Simulation summary

silicon carbide (SiC) [P-6m2]
functional: GFN1-xTB (tight binding)
density of states within about 0.2 eV of the Fermi energy: 0.402 states/eV per atom
⟨v_F⟩: 5.713 10⁵ m/s
energy relative to zinc blende: 1372 meV per atom

wurtzite ZnTe [P63mc]
functional: PET-OMAD-S+D3(BJ) (machine-learned potential)
isotropic average of the lattice thermal conductivity tensor at 300 K: 17.43 W/mK
κ_ph(300 K) perpendicular to the c axis: 16.60 W/mK
phonon thermal conductivity along the c-axis at 300 K: 19.10 W/mK
directionally averaged lattice thermal conductivity at 300 K without isotope scattering: 18.26 W/mK
experimental value: ZnTe (F-43m): thermal conductivity = 18 W/(m K) (300 K), thermal conductivity = 0.18 W/(cm K) (300 K, lattice part)

intermetallic TiTaAl₂ [P4/mmm]
functional: MACE-MPA-0 (machine-learned potential)
remark: without LO-TO splitting
maximum zone-center phonon frequency (no LO-TO splitting): 284 cm⁻¹

divanadium carbide (V₂C) [P-3m1]
functional: r2SCAN
remark: doubtful
free-carrier plasma energy averaged over all directions: 2.700 eV
bare in-plane plasma frequency ω_p,ab: 2.675 eV
intraband plasma energy for polarisation parallel to the c axis: 2.748 eV
ρ_0λ averaged over transport directions: 22.02 10⁻¹⁶ Ω m²
ab-plane ρ × λ: 22.45 10⁻¹⁶ Ω m²
ρ × λ parallel to the c axis: 21.19 10⁻¹⁶ Ω m²

ZrAl2 [P6/mmm]
functional: r2SCAN
⟨v_F⟩: 6.903 10⁵ m/s

strontium magnesium antimonide SrMg₂Sb₂ [P-3m1]
functional: rev-vdW-DF2
directionally averaged hole effective mass (harmonic mean): 0.193 m0

Ta3InC [Pm-3m]
functional: PBEsol
lowest optical phonon frequency at Γ (imaginary shown as negative): 117.8 cm⁻¹

Sn2Ge [Fm-3m]
functional: PBEsol
remark: without LO-TO splitting
maximum zone-center phonon frequency (no LO-TO splitting): 125 cm⁻¹

Hf₂TiC₂N [P3m1]
functional: PET-OMAD-S (machine-learned potential)
cell volume per atom: 11.2 Å³ per atom

tantalum metal (Ta) [Im-3m], +0.5% biaxial strain parallel to (001)
functional: r2SCAN
density of states within about 0.2 eV of the Fermi energy: 1.258 states/eV per atom
⟨v_F⟩: 6.154 10⁵ m/s
free-carrier plasma energy averaged over all directions: 8.824 eV
bare in-plane plasma frequency ω_p,ab: 8.774 eV
intraband plasma energy for polarisation parallel to the c axis: 8.924 eV
ρ_0λ averaged over transport directions: 4.346 10⁻¹⁶ Ω m²
experimental value: unstrained Ta (Im-3m): plasma energy = 7.2 eV (295 K, Drude fit)

RhPtCu2 [P4/mmm]
functional: PET-OMat-S (machine-learned potential)
remark: without LO-TO splitting
maximum zone-center phonon frequency (no LO-TO splitting): 221 cm⁻¹

zinc-blende CdS [F-43m]
functional: PBEsol
bulk modulus B: 60 GPa
experimental value: CdS (P63mc): bulk modulus = 61.5 GPa

4H-elemental silver [P6₃/mmc], -4.5% biaxial strain parallel to (0001)
functional: LDA
cell volume per atom: 15.4 Å³ per atom
experimental value: unstrained Ag (P63/mmc): volume = 18.04 Å³/atom (diffraction)

magnesium zinc sulfide MgZn₃S₄ [P-43m]
functional: PBEsol
v_t (polycrystal): 2.772 km/s
Debye temperature derived from elastic moduli: 340.8 K

NiAs-type SnCu
functional: r2SCAN
ab-plane ρ × λ: 8.614 10⁻¹⁶ Ω m²
ρ × λ parallel to the c axis: 10.17 10⁻¹⁶ Ω m²

SrZn2As2 [P-3m1]
functional: PBEsol
cell volume per atom: 21.9 Å³ per atom